Computed values

PET-OMAD-S (machine-learned potential) predicts that tetragonal intermetallic TaMo (No. 129) has a volume of 16.4 Å³ per atom.

Experiment gives Ag (Fm-3m) at ambient pressure a resistivity of 1.587 μΩ cm (polycrystal, 293 K, handbook value). PBEsol gives cubic metallic silver (No. 225) (under 3 GPa) a resistivity at 300 K of 1.5 μΩ cm.

revPBE predicts that HgGa2 (Fm-3m) has a density of states within about 0.2 eV of the Fermi level of 0.367 states/eV per atom, an elastic constant C11 of 38.20 GPa, an elastic constant C12 of 35.17 GPa and an elastic constant C44 of -2.75 GPa.

PBEsol gives HfTi2N3 (P-3m1) (on the lattice of HfZr2N3) a resistivity times mean free path, ρλ (along c) of 11.90 10⁻¹⁶ Ω m².